C8H6IN (P-1) was studied in rVV10, where its calculated band gap equals 2.8 eV.

Within HSE06, Ni9FeNb2 (P4/mmm) is found to have a density of states N(E) averaged over approximately EF ± 0.4 eV of 0.482 states/eV per atom, a spin polarization ratio near the Fermi energy of 1.87 % and a maximum site-projected spin moment of 3.675 μB.

CdLaCa (I4mm) was studied in rMS-RPBEl, where its calculated band gap equals 0.0 eV.

B2 MnNi (+1% uniaxial strain along [001]) was studied in PBEsol+DMFT, where its maximum dynamically screened moment of a d shell in the paramagnetic state equals 3.531 μB and its maximum equal-time d-shell moment equals 3.683 μB.

LaCaNaBr6 (P3) was studied in PBEsol, where its V/N equals 27 Å^3/atom.

In4SiS4 (Cc) (+2% uniaxial strain along [010]) was studied in GW (G0W0@PBEsol), where its calculated band gap equals 0.9 eV.

ordered Ba0.75Ca0.25TaIr (I4mm) was studied in r2SCAN, where its heat of formation equals -0.4 eV per atom.

Within rMS-RPBEl, LuAlC (Cmcm) (on the lattice of YAlC) is found to have a calculated band gap of 0.0 eV.

RhYLiSb (F-43m) was studied in r2SCAN, where its crystallographic density Dx equals 7.336 g cm⁻³, its mean NN distance equals 2.867 Å, its unit-cell edge length a equals 6.621 Å and its Y-site bond length averaged over the 8 nearest neighbours equals 2.867 Å.

Within rMS-RPBEl, Ga3Y6O2 (I4/mmm) is found to have a heat of formation of -1.4 eV per atom.

ZrHfB (P2/m) was studied in PBEsol, where its V/N equals 16 Å^3/atom.

In experiments on unstrained TiAl2 (Cmmm), the volume is 16.09 Å³/atom (diffraction). TiAl2 (I41/amd) (+0.75% biaxial strain in the (001) plane) was studied in PET-OMAD-S (machine-learned potential), where its V/N equals 16 Å^3/atom.

LuLiCl4 (I41/a) (+1.2% biaxial strain in the (100) plane) was studied in optB88-vdW, where its calculated smallest direct gap equals 4.524 eV.

AgSn2Sb (R-3m) (-1.5% biaxial strain in the (0001) plane) was studied in r2SCAN, where its unit-cell edge length a equals 4.174 Å, its lattice parameter c equals 20.72 Å, its crystallographic density Dx equals 7.439 g cm⁻³, its mean NN distance equals 2.931 Å, its shortest Ag nearest-neighbour distance equals 2.895 Å and its longest center-to-vertex distance in the Ag coordination polyhedron equals 2.895 Å.

Ru5Ta4 (I4/mmm) was studied in PBEsol, where its V/N equals 15 Å^3/atom.

Pt4SnS4Se6 (P3m1) was studied in HSE06+D3(BJ), where its calculated smallest direct gap equals 1.164 eV.

Within SevenNet-0 (machine-learned potential), InNi2Co2U (C2221) is found to have a transverse sound velocity vt of the polycrystalline aggregate of 1.508 km s⁻¹ and a θD from elastic constants of 210.2 K.

Pt6MnLi5 (Immm) was studied in PBEsol (remark: not the ground state; without LO-TO splitting), where its top zone-centre optical mode equals 445 cm^-1.

GdPd3B (Pm-3m) was studied in r2SCAN (remark: doubtful), where its density of states N(E) averaged over approximately EF ± 0.2 eV equals 1.319 states/eV per atom and its spin polarization ratio near the Fermi energy equals 50.56 %.

Al4In2P3Sb3 (P3m1) (-3% biaxial strain in the (0001) plane, other dimensions held) was studied in r2SCAN, where its mean NN distance equals 2.461 Å, its shortest Al nearest-neighbour distance equals 2.333 Å and its longest center-to-vertex distance in the Al coordination polyhedron equals 2.633 Å.

Experimentally, C2H8FN4O4P (Cc) has a volume of 9.40 Å³/atom (120 K, diffraction). C2H8FN4O4P (Cc) was studied in r2SCAN+D3(BJ)-ATM, where its V/N equals 9 Å^3/atom.

Zr4Ta4SiGe3 (Pm) (on the lattice of Zr4Mo4SiGe3) was studied in PET-OMAD-S (machine-learned potential), where its Voigt–Reuss–Hill shear modulus equals 94.90 GPa, its Young's modulus (Voigt–Reuss–Hill average) equals 243.9 GPa, its Poisson's ratio (Voigt–Reuss–Hill average) equals 0.285, its longitudinal wave speed cL in a polycrystal equals 5.378 km s⁻¹, its transverse sound velocity vt of the polycrystalline aggregate equals 2.948 km s⁻¹ and its θD from elastic constants equals 381.2 K.

CrCu2GeSe4 (I-42m) (+3% biaxial strain in the (001) plane) was studied in PBEsol, where its density of states N(E) averaged over approximately EF ± 0.2 eV equals 0.373 states/eV per atom, its spin polarization ratio near the Fermi energy equals 82.58 %, its maximum site-projected spin moment equals 3.280 μB, its strain-induced change in total energy equals 5.587 meV atom⁻¹ and its mean in-plane normal stress in the tension-positive convention equals 1.574 GPa.

C6H4BClF3AsO2 (C2/c) was studied in N12-SX, where its calculated smallest direct gap equals 3.768 eV.